DFT results

Formula	Symmetry	experimental value	Method	Remark	Bulk modulus [GPa]
beta-germanium nitride	-	bulk modulus 218 GPa (β)	GGA-PBE	-	174
Ge3SiO8	C2/m	-	GGA-PBEsol	-	244
Zn₃GaBN₄	Cc, #9	-	PET-OMAD-S+D3(BJ) (machine-learned potential)	-	92
GaAlInB5N8	Pm	-	PET-OMAD-S (machine-learned potential)	-	232
LaPt₂GeSi	P4/nmm, #129	-	PET-MAD-S 1.6 (machine-learned potential)	-	118
Hf₄CP₄	I4/mmm, #139	-	PET-OMat-S+D3(BJ) (machine-learned potential)	doubtful: the cell is unstable against strain in DFT	95
W₅Mo₃	C2/m, #12	-	MACE-MPA-0 (machine-learned potential)	-	346
NaLaAg₂Zn₂	Cm, #8	-	PET-OMAD-S (machine-learned potential)	-	53
HfGeSi₄N₈	I-4, #82	-	PET-MAD-S 1.6 (machine-learned potential)	doubtful: the cell is unstable against strain in DFT	227
Ag3In2BiO6	C2/m	-	PBE+D3	-	105
Mg₄Sn₃SiN₈	P3m1, #156	-	MACE-MPA-0 (machine-learned potential)	-	126
SnGe2SiO8	Pm	-	MACE-MPA-0 (machine-learned potential)	-	212
In₄P₃As	I2₁2₁2₁, #24	-	GGA-PBE	-	57
In₈Te₂Se₅S	Pm, #6	-	MACE-MPA-0+D3(BJ) (machine-learned potential)	-	25
CuZnO₂	P3m1, #156	-	GGA-PBEsol	-	147
RbNiCl3	P63/mmc	-	GGA-PBEsol	not the ground state	20
In₃GaAlP₅	Imm2, #44	-	SevenNet-0 (machine-learned potential)	-	65
AlGaAs2	P4/mmm	-	RPBE	-	73
Be₂AlGa₃O₈	Pm, #6	-	MACE-MPA-0 (machine-learned potential)	-	142
Ti3Cu2Al	Pmmn	-	PET-OMat-S (machine-learned potential)	-	116
TaNb₄N₅	I4/m, #87	-	PET-MAD-S 1.6 (machine-learned potential)	-	266
TiHfCN	P4/mmm, #123	-	PET-OMat-S (machine-learned potential)	-	243
Mn₂Fe₃	Fmmm, #69	Mn2Fe3 (alloy, Fm-3m): bulk modulus 123 GPa (293 K, ultrasonic pulse-echo overlap)	MEAM (force field)	-	159
LiCd	P4/mmm	-	GGA-PBE	-	31